CHGNet 0.3.0 (machine-learned potential) run on GeSi in Cc, #9, -2% equibiaxial strain in (010) finished: ΔE vs. the undeformed cell = 3.306 meV atom⁻¹, average in-plane normal stress (+ tensile, − compressive) = -1.231 GPa
GFN1-xTB (tight binding) run on Ge4PbSn5 in R3m, #160 finished: lowest zone-center optical phonon frequency (negative if imaginary) = 21.31 cm⁻¹
PET-OMat-S (machine-learned potential) run on MnCoAlSn in F-43m finished: lowest zone-center optical phonon frequency (negative if imaginary) = 100.2 cm⁻¹
LAK run on As2Mo2O in R-3m, #166 finished: cell volume per atom = 21 Å³ per atom
HSE06 run on FeMnP2Te6, two-dimensional crystal finished: calculated band gap Eg = 0.0 eV
PW91 run on gray arsenic finished: cell volume per atom = 23 Å³ per atom [measured: volume = 21.53 Å³/atom (diffraction)]
PBEsol run on Ga2In2N3Sb in Pm, #6 finished: cell volume per atom = 16 Å³ per atom
MACE-MPA-0 (machine-learned potential) run on AgCu2In in F-43m finished: lowest zone-center optical phonon frequency (negative if imaginary) = 102.6 cm⁻¹
PBE run on vanadium difluoride in P4_2/mnm, #136 finished: highest spin magnetic moment among all atomic sites = 2.699 Bohr magnetons
r2SCAN run on hcp Fe in P63/mmc, +2.25% biaxial strain in the (10-10) plane (remark: doubtful) finished: calculated band gap Eg = 0.0 eV [measured: unstrained Fe (Im-3m): band gap = 0 eV (a metal, no gap)]
SevenNet-l3i5 (machine-learned potential) run on In2GaAlO6 in P-6m2 (remark: without LO-TO splitting) finished: maximum zone-center phonon frequency (no LO-TO splitting) = 678 cm⁻¹
PBE run on CoLaO2Se in Pmm2, #25 finished: enthalpy of formation = -1.7 eV/atom